First-principles data

formula & space group & system & method & remark & result & observed \\
\hline
AlB3N3As & Pmm2 & - & PBE+D3(BJ) & doubtful & harmonic average of the effective mass of holes over crystal directions 0.392 mₑ & - \\
Pb₂ZrSnO₆ & P4mm & (100) biaxial strain, ε = -2.25% & PBEsol & - & V/N 13.7 Å³/atom & - \\
MoMnHgAl9 & P-6m2 & - & PBEsol & - & theoretical energy gap 0.00 eV & - \\
Ge₂HfTiO₆ & Pmm2 & - & TPSS & - & theoretical smallest valence-to-conduction band gap at the same k-point 2.205 eV & - \\
RuNbN₂ & P4/mmm & P = 12 GPa & PET-MAD-S 1.6 (machine-learned potential) & - & frequency of the lowest Γ-point optical mode (negative values denote imaginary frequencies) -231.7 cm⁻¹ & - \\
WCrCN & I4̄m2 & - & PBEsol & - & lattice parameter a 4.210 angstrom; cell length c 8.465 angstrom; ρ 11.59 g/cc; average distance from each atom to its closest neighbor 2.065 angstrom & - \\
Nb₂CN & P4/mmm & - & PBEsol & - & near-Fermi-level density of states (DOS, window half-width ≈ 0.2 eV) 0.449 states/eV per atom; average band velocity magnitude at EF 7.657 10⁵ m/s & - \\
γ′-Fe₃NiN & - & - & LDA & - & DOS(EF) 1.384 states/eV per atom; spin polarisation near the Fermi level -43.39 %; largest single-site spin moment (m_max) 1.768 μ_B & - \\
Ni2InSb & Pmn21 & -3% uniaxial strain along [010] & PBEsol & - & maximum first-shell Sb–neighbour separation r_max 2.596 angstrom; mean ε_trans 2.007 % & - \\
Fe2CoNi & P4/mmm & +0.5% biaxial strain in the (001) plane & PBEsol & - & magnetization M 2.00 μB per atom & - \\
TaWSSe3 & P3m1 & +2.25% biaxial strain in the (0001) plane & PBE+D3(BJ) & - & near-Fermi-level density of states (DOS, window half-width ≈ 0.2 eV) 0.435 states/eV per atom; strain energy 13.60 meV/atom; mean biaxial stress (tension positive) 4.898 GPa & - \\
InGa₂AlO₆ & Cm & - & PBEsol & - & lattice parameter a 12.22 angstrom; cell parameter along the b axis 3.093 angstrom; cell length c 6.057 angstrom; ρ 5.645 g/cc; average distance from each atom to its closest neighbor 1.881 angstrom; cell angle beta (conventional cell) 104.2 degrees & - \\
NaCdFe₂F₉ & C2/c & - & r2SCAN & - & magnetization M 0.00 μB per atom & - \\
W₃VS₈ & Pmm2 & - & PBE & doubtful: it includes the strain energy of another functional's geometry & formation energy per atom -0.81 eV per atom & - \\
Al₄Se₃S & P3m1 & (0001) biaxial strain, ε = -1.5% & PET-OMAD-S+D3(BJ) (machine-learned potential) & - & strain energy 3.804 meV/atom; mean biaxial stress (tension positive) -1.888 GPa & - \\
Ruddlesden–Popper Sr₃Co₂O₅Cl₂ & - & - & rev-vdW-DF2 & - & formation energy per atom -2.20 eV per atom & - \\
B2 NiMn & Pm3̄m & (001) biaxial strain, ε = -1% & LDA & - & magnetization M 2.16 μB per atom & - \\
BiVN₂F₂ & Cmmm & shear strain of +4.5% between the [001] and [100] directions & LDA & - & magnetization M 0.16 μB per atom & - \\
MoSSe & P6̄m2 & - & GFN1-xTB (tight binding) & doubtful: it relaxed to a cell whose proportions differ from the given one's by over 8% & V/N 19.0 Å³/atom & - \\
Sb₂S₃ & - & isolated sheet, uniaxially strained by +1.6% along a shortest lattice vector, transverse dimensions unchanged & PBE+D4 & - & CBM depth below vacuum 5.12 eV & - \\
CdZnSe₂ & R3m & - & PW91 & - & theoretical smallest valence-to-conduction band gap at the same k-point 0.576 eV & CdZnSe2 (alloy, F-43m): band gap 2.1 eV (experimental value quoted from Adachi's 2009 compilation) \\
MoWO₆ & P4mm & under uniaxial strain of -1.2% in the [110] direction & HSE06@PBE & doubtful: the cells may differ in a second way, such as a distortion that only some of them made, so their differences needn't come from the stated change & theoretical energy gap 1.36 eV & - \\
Ta₄CN & P31m & (0001) biaxial strain, ε = -1% & SevenNet-0 (machine-learned potential) & - & strain energy 2.882 meV/atom; mean biaxial stress (tension positive) -3.314 GPa & - \\
SiGe & R3̄m & - & PBE & - & V/N 22.1 Å³/atom & - \\